Simulation summary

At the DFT-r2SCAN level, Sn3Cd6Ba2(11-21) in P-62m, hexagonal shows a surface energy σ of 0.57 J/m^2.

At the DFT-r2SCAN level, GaMg2SbO6 in R3, rhombohedral shows an ion-clamped dielectric constant of 3.67, a min. optical phonon freq. (Γ point) of 200 cm-1, a highest Γ-point phonon frequency including LO–TO splitting of 753 cm-1 and a mean polar phonon frequency of 312 cm-1.

According to HSE06+D3, Cu2GaAlTe4 in I-4 has a calculated minimum direct energy gap of 1.89 eV, a ρ_calc of 5.80 g cm⁻³ and a signed distance to the hull of all other phases (positive above) of 0 meV per atom. When Cu2GaAlTe4 (alloy, I-42d) is measured, the band gap is 1.42 eV (nanostructure).

According to DFT-r2SCAN, La2SeF4 in R-3m, rhombohedral has a B0 of 99 GPa.

According to DFT-r2SCAN, RuTiCa2O6 in P2_1/c, monoclinic has an average volume per atom of 11.2 Å³ per atom.

According to DFT-r2SCAN, SnTi2O6 in Pbcn, orthorhombic has a ρ_calc of 5.33 g cm⁻³, a signed distance to the hull of all other phases (positive above) of 19 meV per atom and a cohesive energy per atom of 6.12 eV per atom.

At the phonons at Γ and the response to a field (r²SCAN+rVV10) level, Mg4Te3S in Pmm2 shows a relative permittivity εr (static, AMSET input) of 7.2 and an effective energy of the polar optical phonons of 39 meV.

At the DFT-r2SCAN level, Ti6N5 in C2/m, monoclinic shows a r2SCAN pairing gap variation over the Fermi surface, with spin-orbit correction if any of 54 %, an intrinsic London penetration depth from r²SCAN, with any correction for spin-orbit coupling of 71 nm, a ξ0 (clean limit) of 92 nm, a r2SCAN λ⟨ω²⟩ with spin-orbit correction where applied of 1127 meV² and an α²F-weighted log-average phonon energy from r2SCAN, including any correction for SOC of 39.5 meV.

According to DFT-r2SCAN, the (210) surface of B2 FeRh in Pm-3m has a surface energy σ of 2.37 J/m^2.

According to r²SCAN+rVV10, ScAs3S6 in R-3, rhombohedral has a net magnetic moment μ of 0.00 μB per atom.

According to HSE06+D3, Sb2S3 (antimony(III) sulfide) in P2_1/c, monoclinic has a calculated E_gap of 1.96 eV. As measured, Sb2S3 (Pnma) has a band gap of 1.62 eV.

According to DFT-r2SCAN, ScHf2Sb in Cmcm has a net magnetic moment μ of 0.00 μB per atom.